formula  symmetry  system  theory  result  expt.
lithium ditungstate  #44  -  PBE  volume 35.3 Å³ per atom  Li2W2O7 (P-1): volume 12.26 Å³/atom (diffraction)
Ba2AcNbO6  #4  -  r2SCAN  net magnetic moment 0.00 μB per atom  -
Ta5GeC4  #160  -  r2SCAN  volume 12.3 Å³ per atom  -
cubic perovskite lead metagermanate  -  -  PBE  volume 11.8 Å³ per atom  PbGeO3 (R-3): volume 17.08 Å³/atom (293 K, diffraction)
CuMo2O7  #4  -  r2SCAN  density 5.40 g/cm³; energy above competing phases 98 meV/atom; cohesive energy 5.22 eV/atom  -
LuIr3Be2  #191  -  r2SCAN  density 15.12 g/cm³; cohesive energy 6.24 eV/atom; states at Fermi level 0.53 per eV per atom  -
Mn11O16  #3  -  r²SCAN+U  largest atomic moment 4.04 μB; magnetisation 0.95 T; lead of parallel spins over the best other order -8.3 meV per magnetic atom  -
aluminum phosphate  #70  -  r²SCAN+rVV10  volume 20.6 Å³ per atom  AlPO4 (P3121): volume 12.86 Å³/atom (diffraction)
LiTiSi2O6 pyroxene  -  -  r2SCAN  density 3.23 g/cm³; energy above competing phases 1 meV/atom; cohesive energy 6.24 eV/atom  -
Pb2Fe4O8·H2O  P1  -  r²SCAN+rVV10  volume 13.2 Å³ per atom  -
H30Si14C6O25  #150  -  r²SCAN+rVV10  volume 12.5 Å³ per atom  -
Mg2CdWO6  R3  -  r2SCAN  formation energy -2.41 eV per atom  -
FeCl2·2H2O  C2/m  -  r²SCAN+rVV10  formation energy -1.12 eV per atom  formation enthalpy -953.1 kJ/mol for FeCl2(H2O)2 (298 K)
Rb2TcOBr4  #123  -  r²SCAN+rVV10  volume 29.9 Å³ per atom  -
Sb2B4O9  P1  -  PBE  density 1.46 g/cm³; energy above competing phases 25 meV/atom; cohesive energy 5.91 eV/atom  -
beryllium iodide  #122  non-spin-polarized  r²SCAN+rVV10  shear modulus 12 GPa; Young's modulus 29 GPa  -